Simulation summary

[PBEsol+D3(BJ)] half-Heusler LiAlSi, (110) plane strained biaxially by +2%, remaining dimensions unchanged (remark: without LO-TO splitting): maximum zone-center phonon frequency (no LO-TO splitting) = 377 1/cm
[PET-OMAD-S (machine-learned potential)] hcp Sc (space group P6₃/mmc, hexagonal): modulus of rigidity (Hill average) = 25.23 GPa, E_Hill = 64.49 GPa, c11 = 81.87 GPa, c12 = 30.79 GPa, c13 = 32.77 GPa, c33 = 78.96 GPa [experiment: shear modulus 29.1 GPa (hexagonal), Young's modulus 74.4 GPa (hexagonal), C11 99.3 GPa (295 K, measured values compiled by Hearmon), C12 45.7 GPa (α, hexagonal close-packed, single crystal, 293 K, adiabatic), C13 29.4 GPa (hcp, single crystal, 298 K), C33 107 GPa (hcp, 300 K)]
[DFT-PBEsol] ScSe (space group Fm-3m), on the lattice of LaSe: mean distance to the closest neighbouring atom = 3.010 Å, mean distance between the scandium site and the 6 closest atoms = 3.010 Å
[DFT-PBEsol] trigonal HfZr₂C₂N (space group P3m1, trigonal): basal-plane ρλ = 13.29 10⁻¹⁶ Ω m², ρλ product along [001] = 23.77 10⁻¹⁶ Ω m², Poisson's ratio (Hill) = 0.199, polycrystalline longitudinal sound velocity = 7.464 km/s, transverse acoustic velocity vT in polycrystalline form = 4.575 km/s, Debye temperature (elastic) = 651.4 K